Simulation summary

Measurements on unstrained O1 Ta1 (Fm-3m) find a volume of 10.81 Å³/atom (diffraction). AM05 predicts that O1 Ta1 [P4/nmm] (+1.2% uniaxial strain parallel to [001]) has a volume of 11.3 Å³ per atom.
GGA-PBEsol gives Al3 Nb1 Rh2 [P4/mmm] (ε_biax = +1% in the (001) plane) a volume of 14.3 Å³ per atom.
r²SCAN gives Al1 C1 La1 O1 [P6₃mc] (remark: doubtful: two programs disagree under PBEsol) a lattice thermal conductivity along the c axis at 300 K of 10.61 W/(m K).
GGA-PBEsol predicts that O8 Pb1 Si2 Sn1 [C2/m] has a lowest optical phonon at the zone centre (negative if imaginary) of 90.69 cm⁻¹.
r²SCAN predicts that In3AlP3Bi [R3m] has a calculated band gap of 0.33 eV.
GGA-PBEsol gives Al1 Nb2 Ru6 Ti3 [C2/m] a longitudinal speed of sound in a polycrystal of 6.564 km/s, a transverse speed of sound in a polycrystal of 3.550 km/s and an elastic Debye temperature of 484.5 K.
revTPSS gives K1 La1 S2 [R3̄m] (+1.5% uniaxial strain parallel to [11̄00]) an energy relative to the unstrained cell of 1.325 meV/atom and a uniaxial stress, positive in tension of 1.007 GPa.
LDA gives LaAlTe2 [Pm] (-1.2% uniaxial strain along [001]) a volume of 27.8 Å³ per atom.
PET-MAD-S 1.6+D3(BJ) (machine-learned potential) predicts that In6 N5 P1 [P31m] has an elastic constant C44 of 41.31 GPa, a Poisson's ratio (Hill average) of 0.328, a Vickers hardness (empirical estimate) of 7.296 GPa, a longitudinal speed of sound in a polycrystal of 5.380 km/s, a transverse speed of sound in a polycrystal of 2.721 km/s and an elastic Debye temperature of 355.0 K.
rSCAN gives Mo1 Zr2 [C2/m] (cell parameters taken from Ti₂Mo) a density of states within about 0.2 eV of the Fermi level of 1.083 states/eV per atom and a mean Fermi velocity of 4.607 10⁵ m/s.
r2SCAN0 gives Li1 S2 Sc1 [P3̄m1] a calculated band gap of 3.38 eV.
r²SCAN predicts that Ga2Sc2AlN5 [R3m] (at 9 GPa) has a lattice constant a of 3.012 Å, a lattice constant c of 36.69 Å, a density of 5.641 g/cm³, a mean distance to the nearest neighbour of 2.111 Å, a shortest distance from Ga to its first shell of neighbours of 2.091 Å and a longest distance from Ga to its first shell of neighbours of 2.123 Å.